trigonal Pb$_4$SiGe$_3$ (P3m1, No. 156), -0.75% (10$\bar{1}$0) biaxial strain / AM05 / average volume per atom 31.6 Å³/atom
SrZnSi (I41md) / PBEsol / compression modulus 57 GPa
tetragonal MgS (P4/nmm, No. 129) / HSE06+D3 / theoretical electronic band gap 3.75 eV
cubic LuNbAl$_4$ (F$\bar{4}$3m, No. 216) / r²SCAN / average volume per atom 17.3 Å³/atom
Ca2SCl2 (R-3m) / PET-OMat-S+D3(BJ) (machine-learned potential) / average volume per atom 25.3 Å³/atom
tetragonal Au$_2$CuSbSe$_4$ (I$\bar{4}$2m, No. 121) / vdW-DF2 / electronic DOS in a window of about ±0.4 eV centered on the Fermi energy 0.703 states/eV per atom
Cu3Au-type PtCu$_3$, +2.4% (001) biaxial strain / HSE06 / theoretical electronic band gap 0.00 eV; vs measured: unstrained PtCu3 (ordered L1_2, Pm-3m): band gap = 0 eV (metallic, no gap)
wurtzite CdTe, +0.75% (11$\bar{2}$0) biaxial strain / PBEsol / average volume per atom 34.6 Å³/atom; vs measured: unstrained CdTe (F-43m): volume = 34.01 Å³/atom (diffraction)
K2SCl4IBr (I4) / r²SCAN / length of lattice vector a 7.166 Å / cell parameter along the c axis 10.33 Å / calculated density 2.873 g/cm3 / mean nearest-neighbour (NN) spacing 2.616 Å
orthorhombic Al$_2$B$_3$N$_5$ (Imm2, No. 44) / PET-OMAD-S (machine-learned potential) / E$_f$ -1.15 eV atom⁻¹
Al3N2Sb (I-4m2) / HSE06 (remark: without LO-TO splitting) / highest Γ-point phonon frequency 732 cm⁻¹
CrAu5 (C2/m) / HISS (remark: not the ground state) / electronic DOS in a window of about ±0.4 eV centered on the Fermi energy 0.235 states/eV per atom / spin polarization near the Fermi level 14.39 % / largest local magnetic moment (spin contribution) 4.284 μB
orthorhombic Zr$_2$Zn$_2$Al$_3$In (Fmmm, No. 69) / r²SCAN / electronic DOS in a window of about ±0.4 eV centered on the Fermi energy 0.242 states/eV per atom / highest phonon frequency at q = 0 for the cell used in the calculation 333.9 cm⁻¹ / energy relative to the composition-weighted average of ZrZnAl$_2$ and ZrZnIn$_2$ in their P4/mmm forms 25.16 meV atom⁻¹
tetragonal ZrAu (P4/mmm, No. 123) / MACE-MPA-0 (machine-learned potential) / average volume per atom 19.8 Å³/atom
monoclinic BiSbTe$_5$ (Cm, No. 8), uniaxial strain ε = -2% along [010] / HSE06+D3(BJ) / theoretical electronic band gap 0.90 eV
monoclinic MgPtZn (Pm, No. 6) / HISS / average volume per atom 15.4 Å³/atom